1. Mg$_{14}$CuMnO$_{16}$ (#123), (001) in-plane biaxial strain of -2.4%, no out-of-plane cell relaxation: rVV10 (remark: doubtful) magnetic moment per atom 0.15 μB/atom
2. Na$_{2}$CrO$_{2}$F (#164): r²SCAN magnetic moment per atom 0.50 μB/atom
3. tetrataenite (NiFe), -1.5% [001] uniaxial strain: PBEsol magnetic moment per atom 1.64 μB/atom; vs experimental value: unstrained Fe0.5Ni0.5 (alloy, Fm-3m): saturation moment per atom = 1.65 μB (magnetisation)
4. Fe$_{3}$Ni$_{3}$Se$_{8}$ (#12), -1.5% (001) biaxial strain: LDA magnetic moment per atom 0.09 μB/atom